First-principles data

Q: What does r2SCAN+rVV10 give for ZnGaSbTe (Pmn21, no. 31)?
A: The bulk modulus is 53 GPa.

Task: estimate the r2SCAN result for V3CSe (Cmcm, no. 63).
Answer: bulk modulus 103 GPa

Q: What does r2SCAN give for Ag2BiO3 (Pnn2, no. 34)?
A: The bulk modulus is 109 GPa.

Task: estimate the r2SCAN+rVV10 result for Ca7Sb3O2 (I4/mmm, no. 139).
Answer: bulk modulus 56 GPa

Task: estimate the r2SCAN+rVV10 result for Si2Te (I-42m, no. 121).
Answer: bulk modulus 52 GPa

Q: What does r2SCAN+rVV10 give for herzenbergite (tin(II) sulfide)?
A: The bulk modulus is 32 GPa.
Measurements on it find a bulk modulus of 38.68 GPa (polycrystal, 97% dense, ultrasonic speeds).

Task: estimate the r2SCAN result for Zr4GaC2 (Cmcm, no. 63).
Answer: bulk modulus 159 GPa

Task: estimate the r2SCAN result for NbNiAl (Amm2, no. 38).
Answer: bulk modulus 178 GPa

Q: What does r2SCAN+rVV10 give for PrIr2Zn4 (P42/mnm, no. 136)?
A: The bulk modulus is 129 GPa.

Q: What does r2SCAN give for HgCdOSe (Pca21, no. 29)?
A: The bulk modulus is 61 GPa.

Q: What does r2SCAN give for CaNi3P2 (C2/m, no. 12)?
A: The bulk modulus is 140 GPa.

Task: estimate the r2SCAN result for UFe4Al8 (I4/mmm).
Answer: bulk modulus 117 GPa